{"formula": "AlCrB3", "sg": "Cm", "xc": "PBE", "remark": "doubtful: it includes the strain energy of another functional's geometry", "formation energy [eV/atom]": -0.09}
{"formula": "Mo2WTaSi8", "sg": "Pmmm", "case": "In(Si) (next to 4 Mo, 5 Si and 1 Ta), x_In = 12.5%", "xc": "r²SCAN", "lattice constant a [Å]": 3.237, "lattice constant b [Å]": 6.587, "lattice constant c [Å]": 8.144, "mean distance from the doped site to its 10 nearest neighbours [Å]": 2.782, "change in volume per atom [%]": 5.878}
{"formula": "InAlB2N4", "sg": "Cm", "xc": "r²SCAN", "hole mass (harmonic mean over directions) [m_e]": 0.974}
{"formula": "SiO2", "sg": "I-4m2", "case": "Bi(Si) (site 2 of 2), x_Bi = 20%", "xc": "AM05", "net spin moment of the cell [μB]": 1, "largest spin moment on one atom [μB]": 0.232}
{"formula": "Si6GeC5", "sg": "P31m", "case": "H(i)^0, 36-atom supercell", "xc": "PBEsol", "remark": "doubtful: the moment doesn't fit the electron count, so bands are partly filled on this k-mesh", "net spin moment of the cell [μB]": 0.786, "largest spin moment on one atom [μB]": 0.099}
{"formula": "Ti8C5", "sg": "R-3m", "case": "Ti(i)^0, in the carbon-rich limit, using a cell of 26 atoms", "xc": "PBE", "remark": "doubtful: it includes the strain energy of another functional's geometry", "formation energy [eV]": 7.05}
{"formula": "BN", "sg": "Fmm2", "case": "ultrathin sheet, 1 monolayer", "xc": "rev-vdW-DF2", "electron affinity [eV]": 1.60, "experimental value": "BN (cubic, F-43m): electron affinity = -0.3 eV"}
{"formula": "Zn2MgO3", "sg": "C2", "case": "(100) slab, film thickness 4.8 Å", "xc": "PBEsol", "electron affinity [eV]": 3.62}
{"formula": "V2H", "sg": "I41/amd", "xc": "PBE", "density of states within about 0.4 eV of the Fermi level [states/eV per atom]": 0.694}
{"formula": "SnSi3", "sg": "Cmcm", "xc": "HSE06@PBE", "calculated band gap [eV]": 0.78}
{"formula": "ZnCdSe2", "sg": "R3m", "xc": "HSE06@PBE", "calculated band gap [eV]": 1.60, "experimental value": "ZnCdSe2 (alloy, F-43m): band gap = 2.1 eV (experimental value quoted from Adachi's 2009 compilation)"}
{"formula": "CrB-type CaSi", "sg": "Cmcm", "case": "(001) slab, film thickness 5.8 Å", "xc": "revPBE+D3(BJ)", "calculated band gap [eV]": 0.00}
{"formula": "Pb4Pt", "sg": "Ccce", "case": "(001) slab, film thickness 10.0 Å", "xc": "optB88-vdW", "density of states within about 0.2 eV of the Fermi level [states/eV per atom]": 0.666}
{"formula": "SnGeSeTe", "sg": "R3m", "case": "(11-20) slab, film thickness 8.5 Å", "xc": "HSE06@PBE", "ionization energy [eV]": 5.01}
{"formula": "RuCuAl2", "sg": "Cmme", "case": "(110) surface, 6.5 Å film", "xc": "PBE", "mean distance to the nearest neighbour [Å]": 2.522, "distance between the film's outermost nuclei [Å]": 4.507, "shortest distance between two atoms [Å]": 2.497}
{"formula": "hessite (Ag2Te)", "case": "(001) slab, film thickness 7.7 Å", "xc": "RPBE", "calculated smallest direct gap [eV]": 0.759}
{"formula": "Cd3Zn2S3Se2", "sg": "Cm", "xc": "revPBE+D3(BJ)", "remark": "doubtful: it includes the strain energy of another functional's geometry", "energy of mixing from Cd5S3Se2 and Zn5S3Se2 in the Cm structure [meV/atom]": 9.896}
{"formula": "Al3Ga2", "sg": "Immm", "case": "(010) slab, film thickness 6.2 Å", "xc": "PBEsol", "work function [eV]": 4.49}
{"formula": "rock-salt ZrN", "sg": "Fm-3m", "case": "Ti substituting for Zr, 1 in 16", "xc": "PBE", "substitution energy [eV]": 0.38}
{"formula": "GaInSe2", "sg": "P3m1", "xc": "LDA", "remark": "doubtful: the gap is so narrow that the bands may be crossed or inverted", "calculated smallest direct gap [eV]": 0.110}
{"formula": "TaSrNO2", "sg": "Pmc21", "case": "(010) slab, film thickness 17.2 Å", "xc": "r²SCAN", "electron affinity [eV]": 3.74}
{"formula": "WTi5C6", "sg": "P-1", "xc": "LDA", "lattice constant a [Å]": 3.017, "lattice constant b [Å]": 6.043, "lattice constant c [Å]": 6.735}
{"formula": "wurtzite InN", "sg": "P63mc", "case": "(11-20) surface, 5.3 Å film", "xc": "PBE", "electron affinity [eV]": 4.88, "experimental value": "InN (P63mc): electron affinity = 5.8 eV (approximate)"}
{"formula": "3C-SiC", "sg": "F-43m", "case": "(110) surface, 9.3 Å film, hydrogen-capped", "xc": "optB88-vdW", "electron affinity [eV]": 3.15}